compound & symmetry & system & theory & result & expt. \\
\hline
ordered Ta$_{0.5}$Nb$_{0.5}$N & Imm2 & using the TaWN$_{2}$ cell parameters & SCAN & density of states within about 0.2 eV of the Fermi energy 0.052 states/eV per atom & - \\
niobium tungsten carbide NbW$_{2}$C$_{3}$ & P$\bar{6}$m2 & ordered, space group P3m1, 33% unlike pairs & PW91 & ΔH$_{f}$ -0.13 eV per atom & - \\
TiTaNb2Ru8 & R3m & - & r²SCAN+rVV10 & calculated band gap E$_{g}$ 0.00 eV & - \\
rutile TiO2 & P42/mnm & +1.5% biaxial strain in the (110) plane & GGA-PBEsol & mean atomic volume 10.6 Å³/atom & unstrained TiO2 (P42/mnm): volume 10.39 Å³/atom (diffraction) \\